First-principles data

Experimentally, H4B2O4 (P21/c) has a volume of 8.98 Å³/atom (273 K, diffraction).
Q: What does optB88-vdW give for H4B2O4 (space group P21/c)?
A: The average volume per atom is 8.7 Å³ per atom.

Measurements on TiSr2O4 (I4/mmm) find a volume of 13.58 Å³/atom (diffraction).
Q: What does rev-vdW-DF2 give for Ruddlesden-Popper TiSr2O4 (space group I4/mmm)?
A: The average volume per atom is 13.6 Å³ per atom.

Experiment gives CdF2 (Fm-3m) a highest zone-centre phonon of 315 cm⁻¹ (300 K, Raman scattering).
Task: estimate the revTPSS result for fluorite CdF2 (space group Fm-3m) (remark: without LO-TO splitting).
Answer: top zone-centre optical mode 299 1/cm

Experimentally, FeTmO3 (Pnma) has a volume of 11.10 Å³/atom (diffraction).
Q: What does HSE06 give for orthoferrite FeTmO3?
A: The average volume per atom is 10.9 Å³ per atom.

Task: estimate the PBEsol result for CdEuGeS4 (space group Ama2).
Answer: average volume per atom 22.8 Å³ per atom

In the lab, InTlTe2 (I4/mcm) shows a volume of 32.38 Å³/atom (diffraction).
Task: estimate the LAK result for TlSe-type InTlTe2.
Answer: average volume per atom 37.6 Å³ per atom

In the lab, LaOCl (P4/nmm) shows a = 4.119, c = 6.883 Å (diffraction).
Q: What does r2SCAN+D4 give for tetragonal LaOCl?
A: The lattice constant a is 4.109 angstrom and the c lattice constant is 6.913 angstrom.

As measured, ZrI3 (phase not stated) has a formation enthalpy of -397.48 kJ/mol (298 K).
Q: What does PBEsol give for ZrI3 (space group Pmmn)?
A: The formation enthalpy is -0.96 eV/atom.

Task: estimate the LDA result for Nb5Ge3 (space group I4/mcm).
Answer: formation enthalpy -0.55 eV/atom

In experiments on TmPt2 (Fd-3m), the volume is 17.97 Å³/atom (diffraction).
Q: What does r2SCAN give for TmPt2 (space group Fd-3m)?
A: The average volume per atom is 18.2 Å³ per atom.

When Ru2CeSi2 (I4/mmm) is measured, the volume is 17.15 Å³/atom (diffraction).
Task: estimate the PBE+D3 result for Ru2CeSi2 (space group I4/mmm).
Answer: average volume per atom 16.6 Å³ per atom

Task: estimate the HSEsol result for Heusler Ni2NbGa (space group Fm-3m).
Answer: formation enthalpy -0.43 eV/atom